Computed values

orthorhombic Ge1 O8 Si1 Zr2 (Pmma) | HSE | volume 10.6 Å³ per atom
orthorhombic Al1 Co6 Sn5 (Cmmm), +2.4% isotropic strain within the (010) plane | r²SCAN | volume 14.9 Å³ per atom
orthorhombic Pb1 Pt6 Ta1 (Amm2) | EAM (force field) (remark: doubtful: it relaxed to a cell whose proportions differ from the given one's by over 8%) | volume 17.8 Å³ per atom
foordite Nb<sub>2</sub>SnO<sub>6</sub> | GGA-PBEsol | volume 12.9 Å³ per atom [experiment: volume 12.87 Å³/atom (diffraction)]
monoclinic Ag1 Pd1 (P2<sub>1</sub>/m) | GGA-PBEsol | volume 15.6 Å³ per atom
Pd3Cu7 (C2/m), +2.4% uniaxial strain along [001] | MEAM (force field) | volume 12.2 Å³ per atom
Ba2SnIn (Cm), -3% uniaxial strain along [100] | GGA-PBEsol (remark: doubtful: it relaxed to a cell whose proportions differ from the given one's by over 8%) | volume 43.9 Å³ per atom
rhombohedral Al3 As5 B1 Ga1 (R3m), 21% unlike-species pairs, R3m ordering | PET-MAD-S 1.6+D3(BJ) (machine-learned potential) | volume 20.7 Å³ per atom